DFT results

Compound; Method; Calculated bandgap [eV]; experiment
tetragonal rutile SnO2; evGW0; 3.5; optical gap 3.63 eV (powder, diffuse reflectance)